First-principles data

* InGaO3 (Cm), +1.2% biaxial strain in the (001) plane: PBEsol mean atomic volume 12.3 Å3/atom [experiment: unstrained InGaO3 (P63/mmc): volume 11.42 Å³/atom (diffraction)]
* Ga2AlNP2 (Imm2): r²SCAN+rVV10 harmonic mean of the directional hole effective masses 0.256 m0
* Te2V2O9 (Fdd2): PBEsol mean atomic volume 12.8 Å3/atom [experiment: volume 13.21 Å³/atom (diffraction)]
* HfGeO4 (Cmmm): SevenNet-0 (machine-learned potential) bulk elastic modulus 206 GPa [experiment: HfGeO4 (I41/a): bulk modulus 242 GPa (high-pressure angle-dispersive powder X-ray diffraction)]
* Zn4GeSi3N8 (P-4): PET-OMAD-S (machine-learned potential) (remark: without LO-TO splitting) maximum zone-center phonon frequency (no LO-TO splitting) 910 cm-1
* CoNbO4 (Cmmm): MS2 D(E) averaged from about 0.2 eV below to about 0.2 eV above EF 0.087 states/eV per atom
* TaOTe (Cmmm), on the lattice of TaOSe: r2SCAN average nearest-neighbor distance 2.224 Å, ⟨d⟩ from the Te site to its 3 NNs 2.563 Å
* tungsten disulfide, 2D slab, -2% biaxial strain in its plane: Stillinger-Weber (force field) (remark: without LO-TO splitting) maximum zone-center phonon frequency (no LO-TO splitting) 486 cm-1
* Pb4S2SeTe (P3m1): LDA theoretical direct band gap 1.038 eV
* hexagonal cadmium telluride: SevenNet-l3i5 (machine-learned potential) Voigt–Reuss–Hill shear modulus 11.26 GPa, E_VRH 30.64 GPa, elastic tensor component C11 51.81 GPa, elastic tensor component C12 31.23 GPa, elastic tensor component C13 26.05 GPa, elastic tensor component C33 60.28 GPa [experiment: CdTe (F-43m): shear modulus 14.2 GPa; CdTe (zincblende, F-43m): Young's modulus 37 GPa]
* LiAlHf2O6 (Pmm2): LAK theoretical VBM–CBM gap 2.94 eV
* Ta2NbCN2 (Pm), +2.25% uniaxial strain along [010], other dimensions held: MACE-MPA-0 (machine-learned potential) E(ε) − E(0) 9.421 meV atom⁻¹, applied uniaxial stress (σ > 0 for tension) 11.29 GPa
* TiWAs2 (Imm2), +1% biaxial strain in the (010) plane: optB88-vdW (remark: without LO-TO splitting) maximum zone-center phonon frequency (no LO-TO splitting) 308 cm-1
* 2H-SiC (P63mc): GW (G0W0 from PBE) theoretical VBM–CBM gap 3.12 eV [experiment: band gap 3.2 eV (2H)]
* NbSi5C3Ge3 (P3m1): rev-vdW-DF2 ΔHf 0.15 eV atom⁻¹
* HfZrV2Si4 (Pm): r2SCAN theoretical VBM–CBM gap 0.00 eV